Simulation summary

Task: estimate the BEEF-vdW, with its ensemble's spread result for ErCl3 (C2/m).
Answer: ΔE_f -2.45 eV per atom
In experiments on it, the formation enthalpy is -998.7 kJ/mol (298 K).

Task: estimate the PBE+D3 result for chalcopyrite CdSiAs₂.
Answer: electronic contribution to the dielectric constant 13.4
When CdSiAs2 (I-42d) is measured, the electronic permittivity is 11.6 (in the basal plane).

Q: What does PBE give for ferroelectric NbLiO₃ (R3c, No. 161)?
A: The isotropic modulus of rigidity is 54.9 GPa, the polycrystalline Young's modulus E is 140 GPa, the polycrystalline Poisson's ratio ν is 0.273, the single-crystal elastic constant C11 is 182 GPa, the single-crystal elastic constant C12 is 57.7 GPa and the single-crystal elastic constant C13 is 58.4 GPa.
In the lab, it shows a shear modulus of 68 GPa, a Young's modulus of 170 GPa, a Poisson's ratio of 0.25, a C11 of 203 GPa (single crystal, constant field), a C12 of 53 GPa (trigonal, single crystal, 298 K) and a C13 of 75.2 GPa (single crystal, constant electric field).

Task: estimate the OFR2 result for Hf2SnC MAX phase (P63/mmc).
Answer: cell length a 3.324 angstrom and cell parameter along the c axis 14.305 angstrom
Experimentally, Hf2SnC (P63/mmc) has a = 3.32, c = 14.388 Å.

Task: estimate the MS2 result for Pb₅Ge₃O₁₁ (P3, No. 143).
Answer: ΔE_f -1.43 eV per atom

Task: estimate the PBEsol result for potassium bismuth selenide (KBiSe₂) (R3̄m, No. 166).
Answer: cell length a 4.241 angstrom and cell parameter along the c axis 22.936 angstrom
In the lab, it shows a = 4.264, c = 23.029 Å (298 K, diffraction).

Q: What does AM05 give for L21 MnRh₂Ge?
A: The ΔE_f is -0.44 eV per atom.

Task: estimate the PET-OMATPES (a learned potential that was trained on r2SCAN), at its own relaxed structure and not DFT's result for potassium iron oxide (KFeO₂) (Pbca, No. 61).
Answer: mean atomic volume 15.7 A^3/atom
Experimentally, KFeO2 (Pbca) has a volume of 15.55 Å³/atom (diffraction).

Task: estimate the PBE+D3 result for Pb (Fm3̄m, No. 225).
Answer: mean atomic volume 30.5 A^3/atom
Experiment gives it a volume of 30.33 Å³/atom (diffraction).

Q: What does HSEsol give for B20 CrSi?
A: The μ_spin(Cr) is 2.85 μ_B.

Task: estimate the MS2 result for elpasolite BiAgCs₂Cl₆.
Answer: mean atomic volume 31.6 A^3/atom
Experimentally, it has a volume of 31.43 Å³/atom (293 K, diffraction).

Task: estimate the BLYP result for HoB2 (P6/mmm).
Answer: cell length a 3.304 angstrom and cell parameter along the c axis 3.891 angstrom
In the lab, HoB2 (P6/mmm) shows a = 3.281, c = 3.813 Å (diffraction).

Q: What does DD-r2SCANH with spin-orbit coupling give for copper niobium oxide (CuNb₃O₈) (P2₁/c, No. 14) (at the r2SCAN geometry)?
A: The calculated band gap is 1.57 eV.
As measured, it has a band gap of 1.3 eV (300 K).

Task: estimate the r2SCAN0 result for crednerite (MnCuO₂).
Answer: μ_spin(Mn) 3.36 μ_B
Experimentally, it has an ordered moment of 3.03 μB (for Mn, 4 K, neutron powder diffraction).

Q: What does r2SCAN+D4 give for rock-salt SnTe (Fm3̄m, No. 225) (remark: negative for an imaginary frequency, so the structure is unstable in this method)?
A: The transverse optical phonon frequency at the Γ point is -37.6 1/cm.
In experiments on SnTe (Fm-3m), the zone-centre TO phonon is 3.2 meV (rock salt, 4 K).

Q: What does vdW-DF3-opt2 give for ZrSiS (P4/nmm)?
A: The isotropic modulus of rigidity is 94.9 GPa, the polycrystalline Young's modulus E is 231 GPa, the polycrystalline Poisson's ratio ν is 0.216, the single-crystal elastic constant C11 is 263 GPa, the single-crystal elastic constant C12 is 76.3 GPa and the single-crystal elastic constant C13 is 79.4 GPa.

Task: estimate the HSE06 result for ThS (Fm-3m).
Answer: mean atomic volume 23.0 A^3/atom
In the lab, it shows a volume of 22.80 Å³/atom (diffraction).

Q: What does HISS give for thallium mercury chloride (TlHgCl₃) (Pnma, No. 62) (r2SCAN+rVV10 optimized structure)?
A: The calculated band gap is 3.88 eV.
In the lab, TlHgCl3 (Pnma) shows a band gap of 2.74 eV (single crystal, 292 K, optical absorption edge).

Q: What does BEEF-vdW give for akermanite MgCa₂Si₂O₇?
A: The calculated band gap is 4.69 eV.
Experiment gives it an optical gap of 7.0 eV (roughly, between 10 K and room temperature, from the excitation spectra of Eu²⁺).

Q: What does HSE06 give for cadmium phosphide (CdP₄) (P2₁/c, No. 14)?
A: The calculated band gap is 1.02 eV.
As measured, it has a band gap of 1.15 eV (monoclinic, polycrystal, thermal gap from electrical measurements, resistivity and Hall constant).

Q: What does LAK give for cubic Laves phase Co₂Hf?
A: The cell length a is 7.037 angstrom.
Measurements on it find a = 6.896 Å (C15, 298 K).

Task: estimate the HSE06 result for Sr2(VO)3(SeO3)5 (Pnma).
Answer: ΔE_f -1.78 eV per atom

Q: What does r²SCAN give for Na₆Si₃OS₈ (P2₁/c, No. 14)?
A: The cell length a is 6.807 angstrom, the cell parameter along the c axis is 17.518 angstrom and the unit cell parameter beta is 112.18 degrees.

Task: estimate the SCAN result for NaAsS₂ (P2₁/c, No. 14).
Answer: cell length a 5.811 angstrom, lattice constant b 11.469 angstrom, cell parameter along the c axis 5.575 angstrom and unit cell parameter beta 90.35 degrees

Q: What does RPBE give for aragonite CaCO₃ (Pnma, No. 62)?
A: The cell length a is 5.985 angstrom, the lattice constant b is 5.076 angstrom and the cell parameter along the c axis is 8.136 angstrom.
Experimentally, it has a = 7.158, b = 8.476, c = 4.129 Å (diffraction, on the paper's own axes).

Task: estimate the PBEsol result for BaKB₅O₉ (P2₁/c, No. 14).
Answer: cell length a 6.677 angstrom, lattice constant b 14.488 angstrom and unit cell parameter beta 104.62 degrees

Q: What does PBE0 give for Be (P63/mmc)?
A: The isotropic modulus of rigidity is 166 GPa, the polycrystalline Young's modulus E is 345 GPa, the polycrystalline Poisson's ratio ν is 0.0408, the single-crystal elastic constant C11 is 317 GPa, the single-crystal elastic constant C12 is 33.7 GPa and the single-crystal elastic constant C13 is 5.9 GPa.
In experiments on it, the shear modulus is 147 GPa (isotropic), the Young's modulus is 310 GPa (hcp), the Poisson's ratio is 0.08 (I-70-A optical grade), the C11 is 292.3 GPa (hcp, single crystal, 298 K), the C12 is 26.7 GPa (hcp, single crystal) and the C13 is 14 GPa (single crystal, 298 K, adiabatic).

Task: estimate the PBEsol result for magnesium antimonide (Mg₃Sb₂) (P3̄m1, No. 164).
Answer: ΔE_f -0.38 eV per atom
In the lab, Mg3Sb2 (P-3m1) shows a formation enthalpy of -68.1 kcal/mol.

Task: estimate the vdW-DF3-opt2 result for CePt intermetallic (Cmcm, No. 63).
Answer: ΔE_f -1.05 eV per atom
In the lab, it shows a formation enthalpy of -207.6 kJ/mol (298 K, high temperature calorimetry).

Task: estimate the r2SCAN+D3 result for C16 NiZr₂.
Answer: mean atomic volume 18.0 A^3/atom
When it is measured, the volume is 18.47 Å³/atom (diffraction).

Task: estimate the r2SCAN0 result for β-FeSe (P4/nmm, No. 129).
Answer: μ_spin(Fe) 3.45 μ_B

Task: estimate the LDA result for barium gadolinium niobium oxide (Ba₂GdNbO₆) (I4/m, No. 87).
Answer: μ_spin(Gd) 6.74 μ_B